DFT-LDA gives ordered In0.5Al0.5N (P3m1, #156) a shear modulus (Hill average) of 76.09 GPa, a Young's modulus (Hill average) of 197.7 GPa, an elastic constant C11 of 263.6 GPa, an elastic constant C12 of 110.4 GPa and an elastic constant C13 of 97.10 GPa. MACE-MPA-0 (machine-learned potential) predicts that MgZn5Se6 (R3) has a shear modulus (Hill average) of 22.75 GPa, a Young's modulus (Hill average) of 59.89 GPa, an elastic constant C11 of 88.28 GPa, an elastic constant C12 of 43.82 GPa, an elastic constant C13 of 32.23 GPa and an elastic constant C33 of 95.92 GPa. PET-OMat-S (machine-learned potential) predicts that silver (Fm-3m, #225) has a shear modulus (Hill average) of 21.82 GPa, a Young's modulus (Hill average) of 60.44 GPa, an elastic constant C11 of 102.3 GPa, an elastic constant C12 of 79.93 GPa and an elastic constant C44 of 34.02 GPa. In the lab, it shows a shear modulus of 30.3 GPa (293 K, isotropic aggregate), a Young's modulus of 81 GPa, a C11 of 124 GPa (single crystal, 300 K), a C12 of 89.4 GPa (single crystal) and a C44 of 46.1 GPa (single crystal). PET-OMat-S (machine-learned potential) gives MnFePdNi5 (Pmm2, #25) a shear modulus (Hill average) of 85.90 GPa, a Young's modulus (Hill average) of 219.5 GPa, a Poisson's ratio (Hill average) of 0.278, a longitudinal speed of sound in a polycrystal of 5.576 km/s, a transverse speed of sound in a polycrystal of 3.093 km/s and an elastic Debye temperature of 450.5 K. PET-OMat-S (machine-learned potential) predicts that NiTi2S2Se2 (Cm) has a shear modulus (Hill average) of 45.57 GPa and a Young's modulus (Hill average) of 114.9 GPa. PET-MAD-S 1.6 (machine-learned potential) gives bcc molybdenum a shear modulus (Hill average) of 102.0 GPa, a Young's modulus (Hill average) of 256.1 GPa, an elastic constant C11 of 309.4 GPa, an elastic constant C12 of 106.3 GPa, an elastic constant C44 of 102.4 GPa and a Poisson's ratio (Hill average) of 0.255. As measured, it has a shear modulus of 117 GPa (297 K), a Young's modulus of 329 GPa (bcc), a C11 of 441 GPa (bcc, single crystal, 300 K, adiabatic), a C12 of 176 GPa (single crystal, 293 K, ultrasonic), a C44 of 109 GPa (bcc, single crystal) and a Poisson's ratio of 0.31 (polycrystal, 295 K). MACE-MPA-0 (machine-learned potential) gives MoHfP2 (P-3m1, #164) a shear modulus (Hill average) of 108.9 GPa, a Young's modulus (Hill average) of 275.4 GPa, an elastic constant C11 of 270.2 GPa, an elastic constant C12 of 115.8 GPa, an elastic constant C13 of 164.7 GPa and an elastic constant C33 of 365.3 GPa. SevenNet-l3i5 (machine-learned potential) gives YAlPb (Cmcm, #63) (remark: doubtful: it relaxed to a cell whose proportions differ from the given one's by over 8%) a shear modulus (Hill average) of 17.57 GPa, a Young's modulus (Hill average) of 48.22 GPa, a Poisson's ratio (Hill average) of 0.372, a longitudinal speed of sound in a polycrystal of 3.528 km/s, a transverse speed of sound in a polycrystal of 1.590 km/s and an elastic Debye temperature of 180.8 K. GGA-PBE predicts that Ga2AlP3 (I-4m2, #119) has a shear modulus (Hill average) of 49.70 GPa, a Young's modulus (Hill average) of 123.1 GPa, an elastic constant C11 of 153.8 GPa, an elastic constant C12 of 26.76 GPa and an elastic constant C13 of 55.15 GPa. MACE-MPA-0 (machine-learned potential) gives rock-salt LaAs (Fm-3m) a shear modulus (Hill average) of 42.79 GPa, a Young's modulus (Hill average) of 104.4 GPa, an elastic constant C11 of 145.5 GPa, an elastic constant C12 of 20.31 GPa and an elastic constant C44 of 33.03 GPa. DFT-LDA gives barium chloride (P-3m1, #164) a shear modulus (Hill average) of 5.79 GPa, a Young's modulus (Hill average) of 15.66 GPa, an energy relative to the P-62m structure of 177.3 meV/atom and a Poisson's ratio (Hill average) of 0.353. MACE-MPA-0 (machine-learned potential) predicts that TiZn2 (Fd-3m, #227) has a shear modulus (Hill average) of 62.15 GPa, a Young's modulus (Hill average) of 159.2 GPa, an elastic constant C11 of 204.9 GPa, an elastic constant C12 of 78.83 GPa, an elastic constant C44 of 61.57 GPa and a Poisson's ratio (Hill average) of 0.281.